## CuSCN in P63mc
HSE results
calculated E$_{gap}$: 3.20 eV
experimental value: band gap 3.6 eV